Calculated properties

| crystal | space group | method | atomic volume [Å3/atom] | lab value |
|---|---|---|---|---|
| SrCa3O4 | #221 | r²SCAN | 14.7 | - |
| CuAs2O6 | #12 | r2SCAN+U+rVV10 | 9.8 | - |
| Sc12Co6Ga | Im-3 | r²SCAN | 18.7 | - |
| K2PbIn2O6 | #12 | r²SCAN | 16.1 | - |
| CdCr2Te4 | #227 | r²SCAN | 28.4 | - |
| Al2VO5 | #15 | r2SCAN+U | 9.2 | - |
| CaSb2F8 | #1 | r2SCAN+rVV10 | 14.2 | - |
| rock-salt lithium bromide | #225 | r2SCAN+rVV10 | 20.1 | volume = 20.81 Å³/atom (diffraction) |